First-principles data

MACE-MPA-0 (machine-learned potential) run on rhombohedral Co₃RuNb₂ [R3̄m] finished: cell volume per atom = 13 Å³/atom
GGA-PBEsol run on LaNiO3 [R-3c], +1.5% biaxial strain in the (0001) plane finished: cell volume per atom = 11 Å³/atom; vs measured: unstrained LaNiO3 (R-3c): volume 11.30 Å³/atom (diffraction)
GGA-PBEsol run on tetragonal Hf₂SrBaO₆ [I4̄2m] finished: electron effective mass = 0.63 mₑ
GGA-PBEsol run on rhombohedral Zn₂HgMg₂Se₅ [R3m] finished: electron effective mass = 0.09 mₑ